LiZrRhSn (space group F-43m) | DFT-LDA (remark: without LO-TO splitting) | top zone-centre optical mode: 397 cm^-1
rhombohedral MnSiN2 (manganese silicon nitride) (space group R-3m) | PBEsol+SOC (remark: not the ground state) | theoretical energy gap: 0.00 eV; vs experimental value: MnSiN2 (Pna21): band gap = 3.5 eV (powder, diffuse reflectance)
hexagonal Au5Zn (space group P-62m), under uniaxial strain of -1.5% in the [0001] direction | r2SCAN meta-GGA | density of states within about 0.2 eV of the Fermi energy: 0.258 states/eV per atom | E_strain: 0.720 meV atom⁻¹ | uniaxial stress (tension positive): -0.687 GPa
tetragonal FeTi2Ga2 (space group P4/mbm), biaxially strained by +1.5% in the (001) plane | r2SCAN meta-GGA | net spin moment: 0.25 μB/atom
hexagonal Ge3SiC4 (space group P-6m2), under uniaxial strain of -1% in the [11-20] direction | GFN1-xTB (tight binding) (remark: doubtful: it relaxed to a cell whose proportions differ from the given one's by over 8%) | cell volume per atom: 18.3 Å3/atom
cubic perovskite caesium lead bromide | r2SCAN-L | relative energy E_rel (reference: Pnma structure): 28.14 meV atom⁻¹
Ta4Os2NiPdSn4 (space group I-4) | r2SCAN meta-GGA | conduction-band effective mass: 0.67 mₑ
tetragonal Pb4Fe3O8Br (space group P4/mmm), at p = 3 GPa | AM05 | density of states within about 0.4 eV of the Fermi energy: 0.430 states/eV per atom | spin polarisation of the electronic states near the Fermi level: -50.41 % | largest local spin magnetic moment μ_spin: 3.598 μ_B; vs experimental value: Pb4Fe3O8Br (P4/mmm) at ambient pressure: ordered moment = 4.01 μB (for Fe, 10 K, neutron powder diffraction)